Within r2SCAN, rhombohedral HfTaVC2 (#160) is found to have a resistivity times mean free path, ρλ (along c) of 22.47 10⁻¹⁶ Ω m².

Within r2SCAN, TaWSi4 (P4/mmm) is found to have a density of states within about 0.2 eV of the Fermi level of 0.195 states/eV per atom, a Drude plasma energy (mean over directions) of 3.929 eV, a Drude plasma energy (in the basal plane) of 4.532 eV, a Drude plasma energy (along c) of 2.288 eV, a resistivity times mean free path, ρλ (mean over directions) of 23.04 10⁻¹⁶ Ω m² and a resistivity times mean free path, ρλ (in the basal plane) of 17.47 10⁻¹⁶ Ω m².

Within PBEsol, trigonal WTa2 (#164) is found to have a volume of 16.9 Å³/atom.

Within rev-vdW-DF2, trigonal CaSn2Sb2 (#164) (remark: doubtful: it includes the strain energy of another functional's geometry) is found to have a formation energy of -0.25 eV/atom.

Within PBE, tetragonal TiSnC2 (#115) is found to have a theoretical smallest direct gap of 1.524 eV.

chalcopyrite Ga2PAs was studied in PET-OMAD-S (machine-learned potential), where its volume equals 21.3 Å³/atom.

α-Ti (P63/mmc) (-2.4% biaxial strain in the (0001) plane) was studied in PBEsol, where its resistivity at 300 K equals 45.9 μΩ cm. Experiment gives unstrained Ti (P63/mmc) a resistivity of 39 μΩ cm (polycrystal, 273 K, handbook value).

Within PBEsol, cubic ReO3 ((001) biaxial strain, ε = -2.4%) is found to have a volume of 12.6 Å³/atom. In the lab, unstrained ReO3 (Pm-3m) shows a volume of 13.02 Å³/atom (diffraction).

Within MACE-MPA-0 (machine-learned potential), MgZnSe2 (R-3m) is found to have a formation energy of -0.82 eV/atom.

Within PBE, SiGe (P-6m2) is found to have a volume of 21.9 Å³/atom.

Nowotny–Juza LiZnN was studied in PET-MAD-S 1.6 (machine-learned potential) (remark: without LO-TO splitting), where its highest zone-center phonon equals 481 cm-1.

Within PBEsol, cubic Cs2GeCl6 (#225) is found to have a Poisson's ratio (Hill average) of 0.272, a longitudinal speed of sound in a polycrystal of 2.411 km/s, a transverse speed of sound in a polycrystal of 1.349 km/s and an elastic Debye temperature of 144.6 K.

tetragonal YNi2P2 (#139) was studied in LDA, where its density of states within about 0.2 eV of the Fermi level equals 0.291 states/eV per atom.

Within PBEsol, tetragonal Hf2TiN3 (#139) is found to have a bulk modulus of 285 GPa.

Within PBEsol, cristobalite-type BPO4 (at 8 GPa) is found to have a bulk modulus of 88 GPa. Experiment gives BPO4 (I-4) a bulk modulus of 56 GPa (powder, high-pressure X-ray diffraction).

rhombohedral CdCl2 (#166) ((0001) in-plane biaxial strain of +2.4%, no out-of-plane cell relaxation) was studied in HSE06@PBE, where its theoretical smallest direct gap equals 4.748 eV. When unstrained CdCl2 (R-3m) is measured, the band gap is 6.4 eV (single crystal, near-normal-incidence reflectance).